DFT results

DFT-PBEsol gives a (010) slab of palladium nickel germanide (PdNiGe2) (Pmc2_1) (6.0 Å slab) a surface energy σ of 1.68 J/m2. DFT-HSE06 gives a sheet of r-BN (R3m) (1 layer) a theoretical VBM–CBM gap of 5.62 eV. When BN (R3m) is measured, the optical gap is 6.15 eV (film, 1 layer, 4 K, deep-UV reflectance contrast). DFT-PBE gives the (001) surface of IrO2 (P42/mnm) (7.9 Å film) (remark: doubtful: it includes the strain energy of another functional's geometry) a surface energy σ of 2.48 J/m2. TPSS gives a neutral nitrogen self-interstitial (N_i) in scandium indium gallium nitride (ScInGaN3) (Imm2) (in-plane biaxial strain of -2.4%, (001)-oriented ({001} in the tetragonal setting), supercell size 30 atoms, elemental reference states) (remark: doubtful: it includes the strain energy of another functional's geometry) a formation energy of 2.47 eV. DFT-PBEsol gives a neutral Sc vacancy (site 2 of 2) in Sc3In2N5 (R-3m) (30-atom cell) a net spin magnetisation per cell of 0.958 μB and a highest spin magnetic moment among all atomic sites of 0.185 μB. optB88-vdW predicts that BaSrHfZrO6 (Pmmm) (remark: doubtful: the cell and its end members may not have kept one structure) has an enthalpy of mixing ΔH_mix from the P4/mmm end members BaSrHf2O6 and BaSrZr2O6 of 0.241 meV/atom. DFT-r2SCAN predicts that a (11-20) slab of Sc2CS (P3m1) (5.7 Å slab) has an electron affinity of 2.29 eV. PBE0+D3(BJ) predicts that a (11-20) slab of wurtzite silver(I) bromide (17.4 Å slab) has a theoretical smallest direct gap of 3.344 eV. When bulk AgBr (phase not stated) is measured, the smallest direct gap is 4.44 eV (4.2 K, exciton peak plus binding energy, optical absorption). DFT-PBEsol gives a neutral molybdenum vacancy (V_Mo) in potassium molybdenum selenide (KMo3Se3) (P6_3/m) (28 atoms/cell) a theoretical widest gap in the density of states around EF of 0.254 eV and a theoretical energy gap between occupied and unoccupied states of 0.000 eV. DFT-r2SCAN gives a neutral germanium vacancy (V_Ge) (site 2 of 3) in SiGe (C2/m) (36 atoms/cell) an average outward displacement of the defect's nearest neighbors of -0.222 Å and a max. displacement of host atoms of 0.321 Å. revPBE+D3(BJ) gives CuPt-ordered Ga2PAs a theoretical widest gap in the density of states around EF of 1.032 eV and a theoretical energy gap between occupied and unoccupied states of 1.032 eV. Experiment gives GaP0.5As0.5 (alloy, F-43m) a band gap of 2.05 eV. DFT-PBE gives MgZn3Si4O12 (C2) (remark: doubtful: it includes the strain energy of another functional's geometry) an E_form of -2.36 eV atom⁻¹. DFT-PBEsol predicts that Au substituting for Cu in Cu3Sn (P63/mmc) (1 in 18) has a cell parameter a of 5.509 Å, a lattice parameter c of 4.289 Å, a mean distance between the dopant and its 12 nearest neighbours of 2.755 Å and a change in average atomic volume of 2.141 %. DFT-PBE predicts that a neutral zinc vacancy (V_Zn) in magnesium zinc oxide (MgZnO2) (Pmn2_1) (biaxially strained by +2% in the (001) plane ({0001} in hexagonal notation), cell of 32 atoms, elemental reference states) (remark: doubtful: it includes the strain energy of another functional's geometry) has a formation energy of 6.17 eV. DFT-r2SCAN gives a zirconium-on-titanium substitution (Zr_Ti) (site 2 of 2) in hafnium titanium silicide (HfTi3Si8) (C222) (site fraction 1/6) a D(E) averaged from about 0.4 eV below to about 0.4 eV above EF of 0.305 states/eV per atom. DFT (LDA) predicts that scandium yttrium aluminum oxide (Sc2YAlO6) (Cm) has a theoretical widest gap in the density of states around EF of 3.666 eV and a theoretical energy gap between occupied and unoccupied states of 3.666 eV. DFT-r2SCAN gives a (010) slab of gallium aluminum oxide (GaAlO3) (Cc) (5.6 Å slab) an ionisation energy of 7.35 eV. SevenNet-l3i5 (machine-learned potential) gives vanadium cobalt silicide (VCoSi) (F-43m) an E_form of -0.43 eV atom⁻¹. DFT (LDA) gives the (110) surface of rock-salt TiC (Fm-3m) (6.1 Å film) a D(E) averaged from about 0.2 eV below to about 0.2 eV above EF of 0.245 states/eV per atom. DFT-PBEsol predicts that the Cu-Sn compound CuSn4 (Ccce) has a D(E) averaged from about 0.2 eV below to about 0.2 eV above EF of 0.451 states/eV per atom. DFT-PBEsol predicts that the (10-10) surface of h-MgO (P63/mmc) (9.1 Å film) has an ionisation energy of 5.30 eV. As measured, MgO (Fm-3m) has an ionisation energy of 6.7 eV (MIES). HSE03 predicts that a calcium-on-barium substitution (Ca_Ba) in BaSrTi2O6 (BST50) (Cm) (site fraction 1/4) (remark: doubtful: the cells may differ in a second way, such as a distortion that only some of them made, so their differences needn't come from the stated change) has a theoretical widest gap in the density of states around EF of 3.170 eV and a theoretical energy gap between occupied and unoccupied states of 3.170 eV. Experiment gives Ba0.5Sr0.5TiO3 (alloy, Pm-3m) an optical gap of 3.96 eV (film). DFT-PBE gives Cu substituting for Ru in marcasite-type RuSb2 (Pnnm) (1 in 8) a cell parameter a of 5.987 Å, a b-axis length of 6.733 Å, a lattice parameter c of 3.285 Å, a mean distance between the dopant and its 6 nearest neighbours of 2.701 Å and a change in average atomic volume of 0.978 %. MACE-MPA-0 (machine-learned potential) predicts that Pd6InPb (P4/mmm) has an enthalpy of mixing ΔH_mix from the Pm-3m end members Pd3In and Pd3Pb of -5.706 meV/atom.